[r2SCAN meta-GGA] Sn₂GeSi (I4̄2d, #122): cell length a = 6.072 Å, unit-cell parameter c = 12.14 Å, volumetric mass density = 5.017 g cm⁻³, mean nearest-neighbour (NN) spacing = 2.619 Å, mean nearest-neighbour (NN) distance of germanium for a coordination number of 4 = 2.650 Å
[r2SCAN meta-GGA] PdRh (R3̄m, #166): cell length a = 2.725 Å, unit-cell parameter c = 13.34 Å, volumetric mass density = 12.16 g cm⁻³, mean nearest-neighbour (NN) spacing = 2.723 Å
[r2SCAN meta-GGA] HfCdCu₂Se₂Te₂ (Fmm2, #42), +1% isotropic strain within the (001) plane: cell length a = 8.603 Å, b lattice parameter = 8.662 Å, unit-cell parameter c = 11.70 Å, volumetric mass density = 6.332 g cm⁻³, mean nearest-neighbour (NN) spacing = 2.534 Å, shortest Hf–neighbor distance in the first coordination shell = 2.538 Å
[r2SCAN meta-GGA] BaHBrCl (Pm, #6): cell length a = 5.330 Å, b lattice parameter = 5.378 Å, unit-cell parameter c = 7.586 Å, volumetric mass density = 3.875 g cm⁻³, mean nearest-neighbour (NN) spacing = 2.513 Å, β angle of the conventional unit cell = 90.77 deg
[r2SCAN meta-GGA] HgAl2 (Fm-3m): cell length a = 6.249 Å, volumetric mass density = 6.929 g cm⁻³, mean nearest-neighbour (NN) spacing = 2.706 Å, mean nearest-neighbour (NN) distance of mercury for a coordination number of 8 = 2.706 Å
[r2SCAN meta-GGA] NbTiSi₂ (Pmc2₁, #26): cell length a = 3.686 Å, b lattice parameter = 5.020 Å, unit-cell parameter c = 6.501 Å, volumetric mass density = 5.437 g cm⁻³, mean nearest-neighbour (NN) spacing = 2.485 Å
[HSE06 hybrid DFT] Ag₂PtNiO₄ (P2/m, #10), -3% [010] uniaxial strain: cell length a = 6.180 Å, b lattice parameter = 2.843 Å, unit-cell parameter c = 6.411 Å, volumetric mass density = 8.772 g cm⁻³, mean nearest-neighbour (NN) spacing = 1.984 Å, shortest Ni–neighbor distance in the first coordination shell = 1.870 Å
[r2SCAN meta-GGA] ZnPt₂Rh (Cmmm, #65): cell length a = 5.515 Å, b lattice parameter = 7.595 Å, unit-cell parameter c = 2.742 Å, volumetric mass density = 16.15 g cm⁻³, mean nearest-neighbour (NN) spacing = 2.718 Å, shortest Zn–neighbor distance in the first coordination shell = 2.718 Å
[r2SCAN meta-GGA] Al₂Li₂SSe₃ (C2, #5): cell length a = 12.02 Å, b lattice parameter = 5.825 Å, unit-cell parameter c = 5.767 Å, volumetric mass density = 3.135 g cm⁻³, mean nearest-neighbour (NN) spacing = 2.362 Å, β angle of the conventional unit cell = 117.9 deg
[r2SCAN meta-GGA] Ga₅InBAs₇ (R3m, #160): cell length a = 3.971 Å, unit-cell parameter c = 68.51 Å, volumetric mass density = 5.319 g cm⁻³, mean nearest-neighbour (NN) spacing = 2.389 Å, shortest Ga–neighbor distance in the first coordination shell = 2.430 Å, longest center-to-vertex distance in the Ga coordination polyhedron = 2.448 Å
[HSE06 hybrid DFT] CdAg₂GeS₄ (I4̄, #82), +0.75% isotropic strain within the (001) plane: cell length a = 5.863 Å, unit-cell parameter c = 10.90 Å, volumetric mass density = 4.689 g cm⁻³, mean nearest-neighbour (NN) spacing = 2.360 Å, shortest Ag–neighbor distance in the first coordination shell = 2.557 Å, longest center-to-vertex distance in the Ag coordination polyhedron = 2.622 Å; vs experiment: unstrained CdAg2GeS4 (orthorhombic): density = 4.827 g/cm³ (calculated from X-ray cell)
[HSE06 hybrid DFT] ZnCdSeTe (I2₁2₁2₁, #24), at p = 4 GPa: cell length a = 6.023 Å, b lattice parameter = 6.036 Å, unit-cell parameter c = 11.84 Å, volumetric mass density = 5.929 g cm⁻³, mean nearest-neighbour (NN) spacing = 2.524 Å, shortest Cd–neighbor distance in the first coordination shell = 2.633 Å
[DFT (PBEsol)] cristobalite-like GeSe₂ (I4̄2d, #122): cell length a = 5.787 Å, unit-cell parameter c = 9.611 Å, volumetric mass density = 4.758 g cm⁻³, mean nearest-neighbour (NN) spacing = 2.377 Å; vs experiment: a = 5.731, c = 9.691 Å (powder X-ray diffraction); GeSe2 (amorphous): density = 4.16 g/cm³ (293 K)
[r2SCAN meta-GGA] Sr₂B₂S₅ (P1, #1): cell length a = 5.658 Å, b lattice parameter = 6.087 Å, unit-cell parameter c = 7.964 Å, volumetric mass density = 2.573 g cm⁻³, mean nearest-neighbour (NN) spacing = 2.069 Å
[r2SCAN meta-GGA] ZnHg₃S₄ (P4̄3m, #215): cell length a = 5.787 Å, volumetric mass density = 6.814 g cm⁻³, mean nearest-neighbour (NN) spacing = 2.429 Å
[r2SCAN meta-GGA] BiAuKRb (Ama2, #40): cell length a = 6.952 Å, b lattice parameter = 7.899 Å, unit-cell parameter c = 11.00 Å, volumetric mass density = 5.834 g cm⁻³, mean nearest-neighbour (NN) spacing = 3.146 Å
[r2SCAN meta-GGA] Ti₃HfN₄ (Pm3̄m, #221): cell length a = 4.325 Å, volumetric mass density = 7.761 g cm⁻³, mean nearest-neighbour (NN) spacing = 2.163 Å
[r2SCAN meta-GGA] In₄V₂Hf (I4/mmm, #139): cell length a = 6.982 Å, unit-cell parameter c = 5.524 Å, volumetric mass density = 9.122 g cm⁻³, mean nearest-neighbour (NN) spacing = 2.828 Å, mean nearest-neighbour (NN) distance of indium for a coordination number of 9 = 2.877 Å
[r2SCAN meta-GGA] YLaO₂H₂ (P4̄m2, #115): cell length a = 3.858 Å, unit-cell parameter c = 11.03 Å, volumetric mass density = 5.295 g cm⁻³, mean nearest-neighbour (NN) spacing = 2.355 Å
[HSE06 hybrid DFT] ZnMgTe₂ (I4̄2d, #122), -1% isotropic strain within the (110) plane: cell length a = 6.319 Å, unit-cell parameter c = 12.42 Å, volumetric mass density = 4.621 g cm⁻³, mean nearest-neighbour (NN) spacing = 2.687 Å, shortest Zn–neighbor distance in the first coordination shell = 2.656 Å, longest center-to-vertex distance in the Zn coordination polyhedron = 2.665 Å
[r²SCAN+rVV10] GeBi₂SeTe₃ (R3m, #160), +3.6% isotropic strain within the (112̄0) plane: cell length a = 4.363 Å, unit-cell parameter c = 43.10 Å, volumetric mass density = 6.866 g cm⁻³, mean nearest-neighbour (NN) spacing = 2.958 Å, shortest Ge–neighbor distance in the first coordination shell = 2.820 Å, longest center-to-vertex distance in the Ge coordination polyhedron = 3.344 Å
[r2SCAN meta-GGA] GaZn₂LaGe (Imm2, #44): cell length a = 4.315 Å, b lattice parameter = 4.345 Å, unit-cell parameter c = 10.46 Å, volumetric mass density = 6.979 g cm⁻³, mean nearest-neighbour (NN) spacing = 2.635 Å
[r2SCAN meta-GGA] TiZrN₂ (Pmmn, #59): cell length a = 3.122 Å, b lattice parameter = 4.444 Å, unit-cell parameter c = 6.250 Å, volumetric mass density = 6.400 g cm⁻³, mean nearest-neighbour (NN) spacing = 2.166 Å
[HSE06 hybrid DFT] CdMgSe₂ (R3m, #160), -3.6% [0001] uniaxial strain: cell length a = 4.324 Å, unit-cell parameter c = 20.15 Å, volumetric mass density = 4.498 g cm⁻³, mean nearest-neighbour (NN) spacing = 2.578 Å, shortest Cd–neighbor distance in the first coordination shell = 2.638 Å, longest center-to-vertex distance in the Cd coordination polyhedron = 2.638 Å